Ga1 In1 S1 Se1 in #160, isolated sheet, 3L; PBE+D3(BJ) (remark: doubtful); EA 5.3 eV
Sn4S6TeSe in Pm; revPBE+D3(BJ) (remark: doubtful: it includes the strain energy of another functional's geometry); energy of mixing ΔE_mix (reference states: Sn2S3Se and Sn2S3Te, both in space group P21/m) 3.327 meV per atom
Mn3Sn in P63/mmc, (0001) surface, 4.3 Å film; LDA; magnetic moment per atom 2.6 Bohr magnetons per atom
Sb2 Se2 Te1 in #166, neutral Vac(Sb) center, 35-atom cell, μi = μi(pure element); PBE+D3 (remark: doubtful: it includes the strain energy of another functional's geometry); defect formation enthalpy ΔHf 1.4 eV
La2 O6 Sc1 Ti1 in #87; PBE; magnetic moment per atom 0.1 Bohr magnetons per atom
inverse perovskite Ba3PbO; PBE (remark: doubtful); volume per atom 33 Å³ per atom [measured: volume 32.54 Å³/atom (diffraction)]
(0001) beta-silicon nitride surface, film 4.4 angstroms in thickness; HSE06@PBE; theoretical minimum direct energy gap 2.750 eV [measured: bulk Si3N4 (γ, spinel, Fd-3m): band gap 5.05 eV]
aluminum oxychloride in #59; PBE+D3(BJ); unit-cell parameter a 3.149 Å; unit cell dimension b 3.635 Å; c-axis length 7.825 Å; mass per unit volume 2.908 g/cc; average nearest-neighbor distance ⟨dNN⟩ 2.013 Å; mean interlayer spacing ⟨d⟩ 7.825 Å [measured: a = 3.61, b = 3.62, c = 7.67 Å (diffraction, on the paper's own axes), density 2.6 g/cm³ (powder, X-ray density, X-ray diffraction)]
C14 Laves phase MgZn2, Li(Mg) center, 25% Li doping; TPSS; density of states within about 0.4 eV of the Fermi energy 0.271 states/eV per atom
Pb6SeS2Te3 in Cm; LDA (remark: doubtful); electron band mass 0.16 m₀
(1 0 0) O4 Ti1 W1 surface in #65, film 13.3 angstroms in thickness; PBE; workfunction 4.8 eV
wurtzite AlP in P63mc, (10-10) surface, 6.7 Å film; r2SCAN (remark: doubtful: it includes the strain energy of another functional's geometry); surface energy per unit area 0.9 J/m2
TiAgZn3P4 in P-43m, C substituting for P, 1 in 16; LDA (remark: doubtful: it includes the strain energy of another functional's geometry); substitution energy E_sub 2.8 eV
Pb1 Sn1 Te2 in #123; r²SCAN+rVV10; volume per atom 33 Å³ per atom
Nb4 Se8 V1 in #194, neutral Va(Se) center (3-fold site), 26-atom cell, μi = μi(pure element); MACE-MPA-0 (machine-learned potential); defect formation enthalpy ΔHf 2.9 eV
ordered MoSe1.75S0.25 in #160, isolated sheet, 1-layer slab; LAK (remark: doubtful: it includes the strain energy of another functional's geometry); formation enthalpy -0.7 eV/atom
ordered Mg0.625Zn0.375O in #139; optB88-vdW (remark: doubtful: it includes the strain energy of another functional's geometry); energy of mixing ΔE_mix (reference states: ZnO and MgO, both in space group Fm-3m) -3.838 meV per atom
lead selenide in #63; r²SCAN+rVV10; volume per atom 28 Å³ per atom [measured: PbSe (Fm-3m): volume 28.67 Å³/atom (298 K, diffraction)]
Mo1 Ru7 in #35; r2SCAN; density of states within about 0.4 eV of the Fermi energy 0.777 states/eV per atom
(0 1 0) ordered AlAs0.5P0.5 surface in #26, film 6.8 angstroms in thickness; PBEsol; ionization potential (IP) 5.4 eV
(0 1 0) monoclinic LiYO2 surface, film 9.1 angstroms in thickness; HSE06@PBE; EA 1.4 eV
rhombohedral molybdenum disulfide, isolated sheet, 1-layer slab; SCAN; directionally averaged hole effective mass (harmonic mean) 0.550 m₀
Au1 Pd2 in #71, neutral Pd(Au) center, 27-atom simulation cell, Au-rich chemical potentials; rev-vdW-DF2 (remark: doubtful: it includes the strain energy of another functional's geometry); defect formation enthalpy ΔHf 0.1 eV
rutile GeO2 in P42/mnm, (100) surface, 4.4 Å film; PBE+D3(BJ); ionization potential (IP) 8.7 eV
FeNiSi4 in R-3m; PET-OMat-S (machine-learned potential); volume per atom 13 Å³ per atom
ordered Ta0.5Nb0.5P in #7, neutral Vac(P) center (site 1 of 2), 32-atom cell, μi = μi(pure element); r²SCAN+D3(BJ)-ATM (remark: doubtful: it includes the strain energy of another functional's geometry); defect formation enthalpy ΔHf 4.6 eV
(1 0 0) lithium gallate surface in #33, film 13.5 angstroms in thickness; PBEsol; EA 3.7 eV
Ni1 Pt1 Si2 in #26; LDA; volume per atom 13 Å³ per atom
(11-20) Al1 In2 Sb3 surface in #156, film 9.1 angstroms in thickness; r2SCAN; ionization potential (IP) 4.9 eV
Al1 As5 Ga2 In2 in #8; SevenNet-l3i5 (machine-learned potential); GH 26.88 GPa; Hill Young's modulus EH 69.46 GPa; Voigt-Reuss-Hill Poisson ratio ν_VRH 0.292; empirical Vickers hardness estimate 4.059 GPa; polycrystalline longitudinal sound velocity 4.313 km s⁻¹; transverse elastic wave velocity in the polycrystal 2.338 km s⁻¹
O5 S1 Y4 in #18; LDA (remark: doubtful: it includes the strain energy of another functional's geometry); formation enthalpy -3.6 eV/atom
Mo1 S2 Se2 V1 in #156, Sb(Se) center (next to 3 Mo), 1 of 8 replaced; PBE+D3(BJ); density of states within about 0.4 eV of the Fermi energy 0.472 states/eV per atom; electron spin polarization in an energy window around EF -17.42 %; total magnetic moment per cell 2.897 μB; largest local magnetic moment (spin contribution) 0.716 μB